GGA-PBEsol gives Ga<sub>2</sub>Al<sub>2</sub>WCrTi<sub>4</sub> (Pm) (superlattice with a 4 + 4 repeat) a calculated band gap of 0.0 eV.
GGA-PBEsol gives ordered HfAuIn<sub>0.5</sub>Ga<sub>0.5</sub> (R3m) (superlattice with a 2 + 2 repeat) a bulk modulus of 132 GPa.
rSCAN predicts that CuAg (R-3m) has a density of states within about 0.4 eV of the Fermi level of 0.273 states/eV per atom.
r2SCAN+D3(BJ) gives NbSeS (R-3m) (2 + 2 superlattice) a volume of 21 Å³ per atom.
r2SCAN meta-GGA gives Au<sub>5</sub>Ag<sub>5</sub>Pt<sub>2</sub> (Pmmm) (superlattice with a 1 + 1 repeat) a volume of 17 Å³ per atom.
TASK predicts that Ga2AlInPAs3 (Pm) (1 + 1 superlattice) (remark: doubtful) has a hole mass (harmonic mean over directions) of 0.233 m_e.
GGA-PBEsol predicts that Ba<sub>2</sub>CPNI<sub>2</sub> (Cm) has an onset of strong absorption (10 per μm) of 2.755 eV, a reflectance at 589 nm of 18.32 %, a refractive index at 589 nm of 2.496, an extinction coefficient at 589 nm of 0.000, a refractive index at 193 nm of 1.882 and an extinction coefficient at 193 nm of 1.434.
rev-vdW-DF2 predicts that AgTlS (P4/nmm) has an onset of strong absorption (10 per μm) of 1.047 eV, a reflectance at 589 nm of 37.64 %, a refractive index at 589 nm of 3.749, an extinction coefficient at 589 nm of 1.222, a refractive index at 193 nm of 1.546 and an extinction coefficient at 193 nm of 2.094.
HSE06 hybrid DFT gives ordered Ta<sub>0.5</sub>Nb<sub>0.5</sub>Ir<sub>3</sub> (P-6m2) (superlattice with a 1 + 1 repeat) (remark: doubtful: it includes the strain energy of another functional's geometry) an energy of formation of -0.8 eV per atom.
B3LYP gives ordered PbSe<sub>0.5</sub>S<sub>0.5</sub> (R-3m) (superlattice with a 1 + 1 repeat) a calculated band gap of 1.5 eV. As measured, PbSe0.5S0.5 (alloy, Fm-3m) has a band gap of 0.33 eV (300 K).
r2SCAN meta-GGA predicts that WTaHf<sub>2</sub>Si<sub>2</sub> (Pmn2<sub>1</sub>) (superlattice with a 2 + 2 repeat) has a volume of 17 Å³ per atom.
GGA-PBEsol predicts that Ca2Pb4Te3Se3 (Pmmm) (1 + 1 superlattice) has a mean electron mass of 0.19 electron masses.
GGA-PBEsol gives ordered Mo<sub>0.5</sub>W<sub>0.5</sub>Fe<sub>3</sub> (Amm2) (superlattice with a 1 + 1 repeat) a net moment of 1.3 μB per atom.
r2SCAN meta-GGA gives TiTe (P-6m2) a volume of 21 Å³ per atom. As measured, TiTe (P63/mmc) has a volume of 20.34 Å³/atom (diffraction).
RPA@r2SCAN gives Ni<sub>2</sub>TiGe<sub>2</sub> (I4/mmm) an energy of formation of -0.3 eV per atom.
LDA+SOC gives B2 PtAl (Pm-3m) a calculated band gap of 0.0 eV. In experiments on PtAl (cubic chiral B20 (FeSi type), P213), the band gap is 0 eV (metallic, no gap).